Calculated properties

When Mg4H7F [Amm2] (-1.5% uniaxial strain along [010], other dimensions held) is calculated with HSE06@PBE, the calculated electronic band gap is 5.09 eV.

When Ti2NbN3 [P-3m1] (on the lattice of Zr2NbN3) is calculated with PW91, the calculated electronic band gap is 0.00 eV.

We ran r²SCAN on Mo [Im-3m] (at 4.5 GPa) and found that its density of states within about 0.2 eV of the Fermi energy is 0.560 states/eV per atom, its average v_F is 8.514 10⁵ m/s and its melting temperature T_m is 2997 K. Measurements on Mo (Im-3m) at ambient pressure find a melting point of 2896 K (CRC Handbook value).

When rhombohedral TaNbCN [R3m] (+1% biaxial strain in the (0001) plane) is calculated with GGA-PBEsol, the average volume per atom is 11.0 Å3/atom.